Calculated properties

Within PBEsol, Ag2HgGeS4 (I-4) (remark: without LO-TO splitting) is found to have a highest-frequency Γ mode without LO–TO splitting of 351 1/cm.
Ba4Mg2Sb3As (Cm) was studied in r2SCAN, where its wavenumber of the lowest-lying optical phonon at the Brillouin zone centre (negative if imaginary) equals 47.43 1/cm.
Within MACE-MPA-0 (machine-learned potential), ZnSc<sub>2</sub>SnN<sub>4</sub> (I-4) (remark: without LO-TO splitting) is found to have a highest-frequency Γ mode without LO–TO splitting of 567 1/cm.
Pb<sub>4</sub>SnSe<sub>2</sub>Te<sub>3</sub> (R3m) was studied in PBEsol, where its E<sub>f</sub> equals -0.42 eV atom⁻¹.
Mg4SnGeO8 (F-43m) was studied in HSE06, where its computed minimum direct energy gap equals 4.454 eV.
Within SevenNet-l3i5 (machine-learned potential), PbLa<sub>2</sub>TiO<sub>6</sub> (P2<sub>1</sub>/c) is found to have a G<sub>H</sub> of 45.07 GPa, a polycrystalline Young's modulus (Hill) of 118.3 GPa, an isotropic Poisson ratio (VRH) of 0.312, a v<sub>L</sub> (polycrystal) of 4.872 km/s, a transverse elastic wave velocity in the polycrystal of 2.547 km/s and a θ<sub>D</sub>^el of 343.8 K.
Within LDA, CoCu<sub>2</sub>In<sub>2</sub> (P3m1) (at 4 GPa) (remark: doubtful) is found to have a net spin moment of 0.00 μB per atom.
Within r2SCAN, ScCuMnGe<sub>2</sub> (I-4m2) is found to have a single-crystal elastic constant C13 of 74.81 GPa, a single-crystal elastic constant C33 of 181.9 GPa, a single-crystal elastic constant C44 of 41.62 GPa, a highest spin magnetic moment among all atomic sites of 3.521 μB, an isotropic Poisson ratio (VRH) of 0.309 and a v<sub>L</sub> (polycrystal) of 5.037 km/s.
Rb<sub>2</sub>NaInI<sub>4</sub> (P2/m) (ε<sub>biax</sub> = +0.75% in the (100) plane) was studied in PBEsol, where its wavenumber of the lowest-lying optical phonon at the Brillouin zone centre (negative if imaginary) equals 22.28 1/cm, its direction-averaged optical dielectric constant equals 3.756 and its long-wavelength refractive index n<sub>∞</sub> averaged over polarisation directions equals 1.938.
Within SevenNet-l3i5 (machine-learned potential), TaNb<sub>3</sub>Ni<sub>4</sub>Ga<sub>4</sub> (P-43m) is found to have a G<sub>H</sub> of 25.56 GPa, a polycrystalline Young's modulus (Hill) of 73.08 GPa, a Γ-point frequency of the computational cell's topmost phonon branch of 255.0 1/cm, an excess enthalpy over a mechanical mixture of F-43m TaNiGa and F-43m NbNiGa of -1.608 meV atom⁻¹, an isotropic Poisson ratio (VRH) of 0.429 and a v<sub>L</sub> (polycrystal) of 4.915 km/s.
Na<sub>2</sub>HgTe (Fm-3m) was studied in LDA, where its volume per atom equals 24.9 A^3/atom.
TiAl3-type Pd<sub>3</sub>In (I4/mmm) (ε_[110] = +2.25%, uniaxial) was studied in optB88-vdW, where its computed band-gap energy equals 0.00 eV.
Al2TeSe4 (I4/m) (-2% uniaxial strain along [110]) was studied in PBEsol, where its wavenumber of the lowest-lying optical phonon at the Brillouin zone centre (negative if imaginary) equals 92.62 1/cm, its direction-averaged optical dielectric constant equals 9.829 and its long-wavelength refractive index n<sub>∞</sub> averaged over polarisation directions equals 3.135.
Within vdW-DF3-opt1, AgBSe<sub>2</sub> (C2/c) is found to have a volume per atom of 20.0 A^3/atom.
Ta2CN (Amm2) was studied in PET-OMat-S (machine-learned potential), where its E<sub>f</sub> equals -0.74 eV atom⁻¹.
Within vdW-DF3-opt1, ZrIr<sub>2</sub>Li (P4/mmm) (at the lattice parameters of ZrIr<sub>2</sub>Zn) (remark: doubtful) is found to have an average Fermi velocity of 4.546 10⁵ m/s.
Cu<sub>4</sub>TiTe<sub>4</sub> (I-42m) was studied in PET-OMAD-S (machine-learned potential), where its wavenumber of the lowest-lying optical phonon at the Brillouin zone centre (negative if imaginary) equals 55.31 1/cm.
Cu<sub>2</sub>CdGeSe<sub>3</sub>Te (Cm) (ε_[010] = +1%, uniaxial) was studied in LDA, where its volume per atom equals 23.5 A^3/atom.
LiGaTe<sub>2</sub> (I4/mcm) was studied in HSE06, where its computed band-gap energy equals 0.63 eV. As measured, LiGaTe2 (I-42d) has a band gap of 2.41 eV.
Within r2SCAN+rVV10, TlGaSSe (C2/m) (ε_[100] = -1.5%, uniaxial) is found to have an a of 10.57 Å, a unit-cell parameter b of 3.905 Å, a lattice parameter c of 10.16 Å, a ρ<sub>calc</sub> of 6.443 g/cc, an average nearest-neighbor distance of 2.517 Å and a min. Se–1NN distance of 2.650 Å.
MgY<sub>2</sub>GeO<sub>6</sub> (R-3) was studied in r2SCAN (remark: doubtful), where its orientationally averaged effective hole mass (harmonic average) equals 1.164 mₑ.
VMo3 (Fm-3m) was studied in PBEsol+SOC, where its E<sub>f</sub> equals -0.10 eV atom⁻¹.
Au<sub>2</sub>CuVTe<sub>4</sub> (P-42m) was studied in PBEsol, where its E<sub>f</sub> equals -0.15 eV atom⁻¹.
HfRhNiCu (Pmmm) was studied in r2SCAN+rVV10, where its volume per atom equals 13.7 A^3/atom.